Calculated properties

Calculations on PbZnTe2 in P-4m2 with PBE+D3(BJ) yield a formation energy of -0.18 eV atom⁻¹. Calculations on Nb1 O4 Ru1 in Cmmm, orthorhombic with PBEsol yield a formation energy of -1.87 eV atom⁻¹. Calculations on Pb6 S2 Se3 Te1 in Cm, monoclinic with PET-OMAD-S (machine-learned potential) yield a formation energy of -0.46 eV atom⁻¹. Calculations on Ge3 Sn1 in P-4m2, tetragonal with PBE yield a formation energy of 0.04 eV atom⁻¹. With PET-OMat-S (machine-learned potential), we obtain for Ge2 Si1 Sn1 in P-4m2, tetragonal a formation energy of 0.08 eV atom⁻¹. Calculations on Al1 As1 Ga1 Sb1 in Pmm2, orthorhombic with PBEsol yield a formation energy of -0.21 eV atom⁻¹. With SevenNet-l3i5 (machine-learned potential), we obtain for C2 Hf1 Zr1 in R-3m, rhombohedral a formation energy of -0.93 eV atom⁻¹. Calculations on Ga1 N3 Y2 in P3m1, trigonal with PBE (remark: doubtful: it includes the strain energy of another functional's geometry) yield a formation energy of -1.03 eV atom⁻¹. Calculations on Ga1 N1 in P-6m2, hexagonal with LDA (remark: doubtful: it relaxed to a cell whose proportions differ from the given one's by over 8%) yield a formation energy of -0.25 eV atom⁻¹. In experiments on Ga1 N1 (P63mc), the formation enthalpy is -100 kJ/mol. With SevenNet-0 (machine-learned potential), we obtain for Cs4NiAs2Cl12 in R-3m a formation energy of -1.35 eV atom⁻¹. With LDA, we obtain for Co1 Pd3 Si4 in Pm, monoclinic (remark: doubtful: it includes the strain energy of another functional's geometry) a formation energy of -0.61 eV atom⁻¹. Calculations on F1 P1 Sr1 Zn1 in P4/nmm, tetragonal with SevenNet-0+D3(BJ) (machine-learned potential) yield a formation energy of -1.92 eV atom⁻¹. Calculations on Al2 In1 N4 Sc1 in P3m1, trigonal with PET-MAD-S 1.6 (machine-learned potential) yield a formation energy of -1.23 eV atom⁻¹. Calculations on Sc7YN8 in Cmmm with PBE (remark: doubtful: it includes the strain energy of another functional's geometry) yield a formation energy of -1.92 eV atom⁻¹. Calculations on Pb2SnTiO6 in R3m with r2SCAN (remark: doubtful: it includes the strain energy of another functional's geometry) yield a formation energy of -2.04 eV atom⁻¹. Calculations on Bi2 Br1 O4 Y1 in P4/mmm, tetragonal with SCAN (remark: doubtful: it includes the strain energy of another functional's geometry) yield a formation energy of -2.16 eV atom⁻¹.